First-principles data

When tetragonal Ba3Hf2O7 (space group #139) is calculated with r²SCAN, the electronic dielectric permittivity ε_el (r2SCAN meta-GGA) is 4.16.
When tetragonal MgC2 (space group #136) is calculated with r2SCAN with the gap of HSE06, with independent particles, the highest principal refractive index n_max (450 nm) is 2.19.
We ran r2SCAN+U on CdNiO2 (space group R-3m) and found that its bulk elastic modulus is 176 GPa.
We ran r²SCAN on 2H delafossite CuAlO2 and found that its theoretical bandgap is 2.26 eV.
We ran r2SCAN+rVV10 on rhombohedral LiBiTe2 (space group #166) and found that its bulk elastic modulus is 34 GPa.
We ran r²SCAN on the (2-1-13) surface of Ca2Zr7O16 (space group R-3) and found that its ionization potential (IP) is 6.71 eV.
We ran r²SCAN on the (11-23) surface of Si2B7P7 (space group R3m) and found that its E_surf is 1.74 J/m².
When AlCrP2O2N4 (space group Pmc21) is calculated with r²SCAN, the V/N is 9.1 Å^3/atom.
When orthorhombic Bi2O3 (space group #60) is calculated with HSE, the V/N is 18.5 Å^3/atom. Measurements on Bi2O3 (P-421c) find a volume of 16.88 Å³/atom (diffraction).
When orthorhombic CaEuCdSb2 (space group #36) is calculated with HSE, the theoretical min. direct gap is 0.80 eV.
When cubic La3Al5O12 (space group #230) (temperature: 300) is calculated with Boltzmann equation in PET-MAD, on a structure that the potential relaxed and DFT didn't, the orientationally averaged κ_ph at T = 300 K from the BTE with MLIP force constants is 7.91 W/(m·K), the MLIP-BTE lattice thermal conductivity κ_L in the best-conducting direction at 300 K is 7.91 W/(m·K), the smallest principal value of the MLIP-based BTE lattice thermal conductivity tensor at 300 K is 7.91 W/(m·K), the κ_L anisotropy (max/min) at 300 K from the phonon BTE with an ML potential is 1.00, the directionally averaged lattice thermal conductivity κ_L of the isotopically pure crystal at 300 K from the phonon BTE with an ML potential is 7.91 W/(m·K) and the mean relative phonon linewidth at 300 K (BTE, machine-learning potential) is 1.43 %.
When PbBi2Te2Se2 (space group R-3m) is calculated with r2SCAN+rVV10, the V/N is 31.9 Å^3/atom.
When the (10-10) surface of AgTiS2 (space group P63/mmc) is calculated with r²SCAN, the E_surf is 0.43 J/m².
When TaMo2B3O12 (space group I41/amd) is calculated with r2SCAN+U, the V/N is 8.9 Å^3/atom.
We ran derived from AMSET without the carriers' screening of phonons (r2SCAN's bands fitted to HSE06's, with spin-orbit coupling), and from the phonons' Boltzmann equation (r2SCAN+rVV10) on monoclinic SbSe (space group #11) (temperature: 300) and found that its peak n-type ZT at 600 K with the lattice thermal conductivity scaled from 300 K is 0.68.
We ran r2SCAN+D3 on LiBe2NOF6 (space group P3121) and found that its shear modulus μ is 11 GPa and its modulus of elasticity is 28 GPa.
When orthorhombic AlSiCN (space group #31) is calculated with HSE, the theoretical bandgap is 4.03 eV.
When the (221) face of tetragonal Ta13Nb2 (space group #136) is calculated with GGA-PBEsol, the E_surf is 2.85 J/m².
We ran r2SCAN+rVV10 on tetragonal Ca3SnSe2S2 (space group #123) and found that its shear modulus μ is 36 GPa and its modulus of elasticity is 89 GPa.
We ran r2SCAN0 on Rb3Ba2W2O8(AsO4) (space group P1) and found that its net spin moment is 0.00 μB per atom.
We ran r2SCAN+rVV10, for the best-conducting or the mean polarisation on Sc2ZrN3 (space group Immm) and found that its lowest plasmon energy for the electric field along the most conductive direction or averaged over directions is 2.05 eV.
We ran r2SCAN+U on orthorhombic NaCuO2 (space group #62) and found that its shear modulus μ is 39 GPa and its modulus of elasticity is 98 GPa.
When rhombohedral NaAg3Ni2O6 (space group #167) (temperature: 600, bands: hse06, carriers: electrons, doping: 19) is calculated with AMSET without the carriers' screening of phonons (r2SCAN's bands fitted to HSE06's, with spin-orbit coupling), the n-type Seebeck coefficient S (10¹⁹ cm⁻³, 600 K, AMSET) is -536 μV K⁻¹, the peak n-type thermoelectric power factor S²σ at 600 K from AMSET is 59.2 μW/(cm K²), the AMSET power factor at 600 K and optimal electron doping along the most favourable axis is 79.0 μW/(cm K²), the AMSET peak σS² along the most favourable axis divided by σS² along the least favourable axis at equal n-type doping and 600 K is 4.0 and the peak n-type ZT at 600 K with an assumed lattice thermal conductivity is 1.79.
When cubic LiHf3N4 (space group #217) is calculated with r²SCAN, the shear modulus μ is 154 GPa and the modulus of elasticity is 371 GPa.